Simulation summary

crystal	symmetry	case	functional	remark	result	experimental value
CoAl2Si2	C2/m	-	PBEsol	-	bulk modulus K 132 GPa	-
Mo3S2SeTe3	Cm	freestanding sheet, 1-layer	HISS	doubtful	electron affinity χ 4.20 eV	-
V3B2	Cmcm	-	HSE06	doubtful: it includes the strain energy of another functional's geometry	ΔHf -0.51 eV atom⁻¹	V3B2 (P4/mbm): formation enthalpy -303.76 kJ/mol (298 K)
MgYAlGe2	P3m1	-	rev-vdW-DF2	-	DOS near EF (about ±0.4 eV) 0.170 states/eV per atom	-
Pt2ZnGe2	-	slab model of the (11-20) surface, approximately 9 Å thick, indexed in the ordered unit cell, with Ni on the outermost Pt sites	HSE06	-	calculated band-gap energy 0.00 eV	-
A15 Cr3Rh	Pm-3n	Fe substituting for Rh, 1 in 8	GAM	doubtful: it includes the strain energy of another functional's geometry	ΔE_sub 3.65 eV	-
δ-Al3Ni2	-	-	vdW-DF3-opt2	-	DOS near EF (about ±0.4 eV) 0.286 states/eV per atom	-
θ-tantalum(III) nitride	P-6m2	-	r2SCAN-L	-	DOS near EF (about ±0.4 eV) 0.043 states/eV per atom	-
Ba3Mg4La (110)	P4/mmm	14.6 Å thin film	r2SCAN+D3(BJ)-ATM	-	E_vac − EF 2.61 eV	-
Ti6C5	-	slab model of the (110) surface, approximately 9 Å thick	LDA	-	calculated band-gap energy 0.00 eV	-
CuSbSnS4	Imma	neutral native sulfur interstitial (S_i), 28-site supercell	PBEsol	-	DOS near EF (about ±0.4 eV) 0.159 states/eV per atom	-
ordered GaSe0.375S0.625	Cm	-	r2SCAN+D3(BJ)	-	ΔHf -0.76 eV atom⁻¹	-
Na3Li2RuO4	C2	-	r2SCAN	-	hole effective mass (harmonic mean over directions) 2.614 m_0; maximum local spin moment 2.236 Bohr magnetons	-
Sc5Si3	P63/mcm	In substituting for Sc (8-fold site), 1 in 30	rVV10	doubtful: it includes the strain energy of another functional's geometry	ΔE_sub 1.75 eV	-
B5N4P	I-4	-	LDA	-	hole effective mass (harmonic mean over directions) 0.584 m_0	-
Ba2VO4	I4/mmm	-	MS0	-	net magnetic moment μ 0.14 Bohr magnetons per atom	-
AlGeTe3	P-31m	-	r2SCAN+D3(BJ)	-	hole effective mass (harmonic mean over directions) 0.322 m_0	-
YSc2N3 (100)	P2_1/m	5.6 Å thin film	PBEsol	doubtful: the gap is so narrow that the bands may be crossed or inverted	calculated minimum direct band gap 0.470 eV	-
Cu2CrGaO4	C2/m	cobalt incorporated on the copper sublattice (CoCu), on 1 of 8 sublattice sites	DD-r2SCANH	-	calculated largest gap near EF 1.829 eV; calculated HOMO-LUMO energy gap ΔEHL 1.829 eV; cell spin magnetic moment 2 Bohr magnetons; maximum local spin moment 2.602 Bohr magnetons	CuGa0.5Cr0.5O2 (alloy, rhombohedral delafossite, R-3m): band gap 2.86 eV (film, 10 K, UV-Vis transmittance)
Fe2Co5NiPd4	Cm	-	PET-OMat-S (machine-learned potential)	-	ΔHf 0.02 eV atom⁻¹	-
zirconium(IV) fluoride	-	neutral zirconium vacancy (VZr) in a sheet, 40-site supercell	r2SCAN	-	cell spin magnetic moment 4 Bohr magnetons; maximum local spin moment 0.478 Bohr magnetons	-
Mg2C	Fm-3m	Te substituting for Mg, 1 in 32	PBEsol	-	a-axis lattice constant 5.498 angstrom; relative variation of the volume per atom 4.185 %	-
Ti2VSi2 (100)	P4/mbm	6.4 Å thin film	LDA	doubtful: it includes the strain energy of another functional's geometry	γ_surf 3.03 J/m²	-
Sc4Zr5 (110)	I4/mmm	20.2 Å thin film	LDA	-	calculated band-gap energy 0.00 eV	-